Calculated properties

* CuAlS2 (P63/mmc): r2SCAN+D4 (remark: without LO-TO splitting) highest Γ-point phonon frequency 510 1/cm [measured: CuAlS2 (I-42d): highest zone-centre phonon = 446 cm⁻¹ (single crystal, 300 K, Raman scattering)]
* SnO2 (P21): r²SCAN (remark: without LO-TO splitting) highest Γ-point phonon frequency 933 1/cm [measured: SnO2 (rutile, P42/mnm): highest zone-centre phonon = 782 cm⁻¹ (single crystal, B2g)]
* HfMoSi2C4 (P3m1), -1% biaxial strain in the (0001) plane: PBEsol (remark: without LO-TO splitting) highest Γ-point phonon frequency 883 1/cm
* rhombohedral HgIn4Sb4S (R3m): PBEsol (remark: without LO-TO splitting) highest Γ-point phonon frequency 292 1/cm
* rhombohedral Hg4SSe3 (R-3m): r²SCAN (remark: without LO-TO splitting) highest Γ-point phonon frequency 184 1/cm
* C15 TaV2 (Fd-3m), -1% strain applied along the [110] axis: r²SCAN (remark: without LO-TO splitting) highest Γ-point phonon frequency 358 1/cm
* BaZnAuGa2 (Imm2): PET-OMat-S (machine-learned potential) (remark: without LO-TO splitting) highest Γ-point phonon frequency 163 1/cm
* stannite Cu2CdGeTe4, pressurized to 2 GPa: vdW-DF3-opt2 (remark: without LO-TO splitting) highest Γ-point phonon frequency 228 1/cm
* Pt2Ni2CuRu3 (Fmmm), +2% biaxial strain in the (001) plane, other dimensions held: r²SCAN (remark: without LO-TO splitting) highest Γ-point phonon frequency 237 1/cm
* tetragonal BaLa2Cu (P4mm): PBEsol (remark: without LO-TO splitting) highest Γ-point phonon frequency 116 1/cm
* monoclinic ScBiS2 (C2/c), -0.8% strain applied along the [010] axis: MACE-MPA-0 (machine-learned potential) (remark: without LO-TO splitting) highest Γ-point phonon frequency 326 1/cm
* YAlO3 (Imma): r²SCAN (remark: without LO-TO splitting) highest Γ-point phonon frequency 777 1/cm
* hexagonal Zr2SnN (P6_3/mmc): MACE-MPA-0 (machine-learned potential) (remark: without LO-TO splitting) highest Γ-point phonon frequency 444 1/cm
* B2 BaTe, pressurized to 3 GPa: PBEsol (remark: without LO-TO splitting) highest Γ-point phonon frequency 89 1/cm
* Ba4SrO5 (I4/m): PBEsol (remark: without LO-TO splitting) highest Γ-point phonon frequency 301 1/cm
* trigonal BeZnTe2 (P3m1), (0001) biaxial strain, ε = -2.25%: PBEsol (remark: without LO-TO splitting) highest Γ-point phonon frequency 473 1/cm
* tetragonal OsGaIn (I4mm): PBEsol (remark: without LO-TO splitting) highest Γ-point phonon frequency 230 1/cm
* tetragonal SiS2 (I-42d), (001) biaxial strain, ε = -0.8%: PBEsol (remark: without LO-TO splitting) highest Γ-point phonon frequency 540 1/cm [measured: unstrained SiS2 (bulk chain structure of edge-sharing tetrahedra, Ibam): highest zone-centre phonon = 630 cm⁻¹ (Raman)]
* trigonal InGa5As6 (P3m1): GFN1-xTB (tight binding) (remark: without LO-TO splitting) highest Γ-point phonon frequency 257 1/cm
* cubic NaGaH4 (F-43m): MACE-MPA-0 (machine-learned potential) (remark: without LO-TO splitting) highest Γ-point phonon frequency 1819 1/cm
* zinc-blende GaSb (F-43m), [001]–[110] shear strain: +2.4%: rev-vdW-DF2 (remark: without LO-TO splitting) highest Γ-point phonon frequency 214 1/cm [measured: unstrained GaSb (zinc blende, F-43m): highest zone-centre phonon = 225.6 cm⁻¹ (Raman scattering)]
* orthorhombic MgHg4STe4 (Imm2): SOGGA11 (remark: without LO-TO splitting) highest Γ-point phonon frequency 257 1/cm
* Ti2PtAl3 (R-3m): EAM (force field) (remark: doubtful: it relaxed to a cell whose proportions differ from the given one's by over 8%; without LO-TO splitting) highest Γ-point phonon frequency 431 1/cm
* trigonal CsLiGeF6 (P312): r2SCAN+D3(BJ)-ATM (remark: without LO-TO splitting) highest Γ-point phonon frequency 610 1/cm